Calculated properties

r2SCAN50 gives ZnGa2Se4 (P-42m, tetragonal) a calculated direct gap Eg,dir of 4.737 eV. Measurements on ZnGa2Se4 (defective stannite, I-42m) find a band gap of 2.32 eV (single crystal, 298 K, optical absorption).